DFT results

LuMgNO (Pmma, no. 51) by r2SCAN+D4 (remark: without LO-TO splitting) => highest-frequency Γ mode without LO–TO splitting 554 cm^-1
Cu4In3GaO8 (P-3m1) by r²SCAN (remark: without LO-TO splitting) => highest-frequency Γ mode without LO–TO splitting 730 cm^-1
Hf2RhCu3 (P4mm) by r²SCAN (remark: without LO-TO splitting) => highest-frequency Γ mode without LO–TO splitting 205 cm^-1
MoReS3Se (P3m1) by rVV10 (remark: without LO-TO splitting) => highest-frequency Γ mode without LO–TO splitting 433 cm^-1
ordered In₂S₂Te₀.₅Se₀.₅ (Imm2, no. 44), +1.5% [010]/[001] shear strain by r²SCAN (remark: without LO-TO splitting) => highest-frequency Γ mode without LO–TO splitting 346 cm^-1
AgW₅ (Cmmm, no. 65), biaxial ε∥ = +2%, (001) plane by MACE-MPA-0 (machine-learned potential) (remark: without LO-TO splitting) => highest-frequency Γ mode without LO–TO splitting 157 cm^-1
1T-palladium diselenide, uniaxially strained by +2% along [0001], zero transverse strain by r²SCAN (remark: without LO-TO splitting) => highest-frequency Γ mode without LO–TO splitting 232 cm^-1; vs lab value: unstrained PdSe2 (orthorhombic puckered pentagonal layered, Pbca): highest zone-centre phonon 271.5 cm⁻¹ (300 K, Raman)
TiHf₂Se₃Te₃ (P3m1, no. 156), at 0.5 GPa by r2SCAN+D3(BJ) (remark: without LO-TO splitting) => highest-frequency Γ mode without LO–TO splitting 273 cm^-1
AlCrMnW (F4̄3m, no. 216) by PBEsol (remark: without LO-TO splitting) => highest-frequency Γ mode without LO–TO splitting 359 cm^-1
Sn₄GaZnCo₆ (P6/mmm, no. 191), same cell size and shape as Co₆ZnGaGe₄ by PBEsol (remark: without LO-TO splitting) => highest-frequency Γ mode without LO–TO splitting 444 cm^-1
AlGa₂NP₂ (Imm2, no. 44) by N12 (remark: without LO-TO splitting) => highest-frequency Γ mode without LO–TO splitting 520 cm^-1
BaAuZn2Si (I4mm) by PET-OMat-S (machine-learned potential) (remark: without LO-TO splitting) => highest-frequency Γ mode without LO–TO splitting 238 cm^-1
Sn₆S₅Te (C2/m, no. 12) by SevenNet-0 (machine-learned potential) (remark: without LO-TO splitting) => highest-frequency Γ mode without LO–TO splitting 216 cm^-1
Cs₂SiClBr₅ (I4mm, no. 107) by HSE06 (remark: without LO-TO splitting) => highest-frequency Γ mode without LO–TO splitting 398 cm^-1
ordered As₂Se₁.₅Te₁.₅ (Cm, no. 8) by r2SCAN+D3(BJ) (remark: without LO-TO splitting) => highest-frequency Γ mode without LO–TO splitting 233 cm^-1
CaCu₂GeTe₄ (I4̄2m, no. 121), biaxial ε∥ = -1.6%, (100) plane by r²SCAN (remark: without LO-TO splitting) => highest-frequency Γ mode without LO–TO splitting 227 cm^-1
GaYF₆ (Fm3̄m, no. 225) by PBEsol (remark: without LO-TO splitting) => highest-frequency Γ mode without LO–TO splitting 638 cm^-1
zinc telluride (F4̄3m, no. 216), at 4 GPa by PBEsol (remark: without LO-TO splitting) => highest-frequency Γ mode without LO–TO splitting 203 cm^-1; vs lab value: ZnTe (F-43m) at ambient pressure: highest zone-centre phonon 176.8 cm⁻¹ (inelastic neutron scattering at room temperature)
Ca2V2O7 (C2/m) by PBEsol (remark: without LO-TO splitting) => highest-frequency Γ mode without LO–TO splitting 921 cm^-1
K6O2S (P-31m), at 3 GPa by LDA (remark: without LO-TO splitting) => highest-frequency Γ mode without LO–TO splitting 357 cm^-1
AlOsMoLi (F4̄3m, no. 216) by LDA (remark: without LO-TO splitting) => highest-frequency Γ mode without LO–TO splitting 478 cm^-1
gold(I) iodide (P3̄m1, no. 164) by PET-MAD-S 1.6+D3(BJ) (machine-learned potential) (remark: without LO-TO splitting) => highest-frequency Γ mode without LO–TO splitting 114 cm^-1
SnPbS₂ (P6₃mc, no. 186) by r2SCAN+rVV10 (remark: without LO-TO splitting) => highest-frequency Γ mode without LO–TO splitting 305 cm^-1
RuNbCN (Amm2) by PET-OMat-S (machine-learned potential) (remark: without LO-TO splitting) => highest-frequency Γ mode without LO–TO splitting 658 cm^-1
Al₂Pd₃ (I4/mmm, no. 139) by r²SCAN (remark: without LO-TO splitting) => highest-frequency Γ mode without LO–TO splitting 307 cm^-1
platinum(II) sulfate (I4̄, no. 82) by PBEsol (remark: without LO-TO splitting) => highest-frequency Γ mode without LO–TO splitting 1019 cm^-1
RhNaCs₂I₄Br₂ (C2/m, no. 12) by r²SCAN (remark: without LO-TO splitting) => highest-frequency Γ mode without LO–TO splitting 230 cm^-1
Al4N2PAs (P3m1) by PBEsol (remark: without LO-TO splitting) => highest-frequency Γ mode without LO–TO splitting 704 cm^-1
potassium niobate (Amm2, no. 38), +2.25% [001]/[100] shear strain by r2SCAN+D3(BJ)-ATM (remark: without LO-TO splitting) => highest-frequency Γ mode without LO–TO splitting 604 cm^-1; vs lab value: unstrained KNbO3 (orthorhombic perovskite, Amm2): highest zone-centre phonon 600 cm⁻¹ (ceramic, 300 K, Raman)
NbFeF₆ (Fm3̄m, no. 225) by r²SCAN (remark: doubtful: the run may have ended in a false, metastable or unconverged electronic or spin state; without LO-TO splitting) => highest-frequency Γ mode without LO–TO splitting 872 cm^-1
Bi₂CaS₄ (R3̄m, no. 166) by r2SCAN+rVV10 (remark: without LO-TO splitting) => highest-frequency Γ mode without LO–TO splitting 284 cm^-1
CdCaOS (P6₃mc, no. 186), same cell size and shape as CaCdOSe by r2SCAN+D4 (remark: without LO-TO splitting) => highest-frequency Γ mode without LO–TO splitting 523 cm^-1